First-principles data

Task: estimate the r2SCAN result for TiRh2Al5 (Cm) (-1.6% uniaxial strain along [001]).
Answer: electronic density of states near the Fermi level (within about 0.2 eV) 0.472 states/eV per atom, total energy per atom referenced to zero strain 1.945 meV atom⁻¹ and uniaxial normal stress (compression negative) -2.692 GPa

Task: estimate the PBEsol result for double perovskite Ba₂FeMoO₆.
Answer: electronic density of states near the Fermi level (within about 0.2 eV) 0.190 states/eV per atom, spin polarisation in the vicinity of the Fermi level -99.99 % and largest atomic spin magnetic moment 3.692 Bohr magnetons
Measurements on it find an ordered moment of 4.1 μB (for Fe, give or take 0.1, at 10 K, by neutron diffraction, on a powder).